galena (PbS) (Fm-3m) / SevenNet-0 (machine-learned potential) / K0 50 GPa; vs measured: bulk modulus = 59.3 GPa (galena, single crystal, 298 K, from single-crystal elastic constants)
Ti2HfCN2 (P-3m1) / MACE-MPA-0 (machine-learned potential) / K0 260 GPa
ScSi2TaO8 (I-4m2) / SevenNet-0 (machine-learned potential) / K0 214 GPa
WCoMo2 (C2/m) / MACE-MPA-0 (machine-learned potential) / K0 246 GPa
Ni2CdPb (P-6m2) / PET-OMat-S (machine-learned potential) / K0 93 GPa
Bi4O4TeSe (Cmmm) / GGA-PBEsol / K0 83 GPa
ordered Mg0.5Zn0.5O (P-4m2) / WC / K0 132 GPa
In3NAsSb (P3m1) / GGA-PBE / K0 50 GPa
InGa2Al2N5 (Cm) / PET-OMat-S+D3(BJ) (machine-learned potential) / K0 173 GPa
BiSb3Se6 (R3m) / LDA / K0 48 GPa
CoAgCu2 (P-6m2) / MACE-MPA-0 (machine-learned potential) / K0 117 GPa
In4Sb2AsP (P-42m) / GGA-PBE / K0 45 GPa
Si8GeCSn6 (Amm2) / PET-MAD-S 1.6 (machine-learned potential) / K0 69 GPa
Ta2VN3 (P-62m) / GGA-PBEsol / K0 333 GPa
B2AsN (P-4m2) / GGA-PBE / K0 194 GPa
Pt (Fm-3m) / r²SCAN / K0 274 GPa; vs measured: bulk modulus = 278 GPa
YTaBr8 (P2) / SevenNet-l3i5+D3(BJ) (machine-learned potential) / K0 12 GPa
ordered Al0.5In0.5P (P-4m2) / GFN1-xTB (tight binding) / K0 70 GPa
ordered Ta0.5Nb0.5P (Cm) / PET-OMat-S (machine-learned potential) / K0 197 GPa
Ti4MoWNi2Si8 (Cm) / PET-OMat-S (machine-learned potential) / K0 157 GPa
Ca4In4Sb3As (R3m) / GGA-PBEsol / K0 40 GPa
TiMo2 (P21/m) / EAM (force field) / K0 188 GPa
LiMg3 (Fm-3m) / LDA / K0 34 GPa
TaNbAs3P (Cm) / MACE-MPA-0 (machine-learned potential) / K0 147 GPa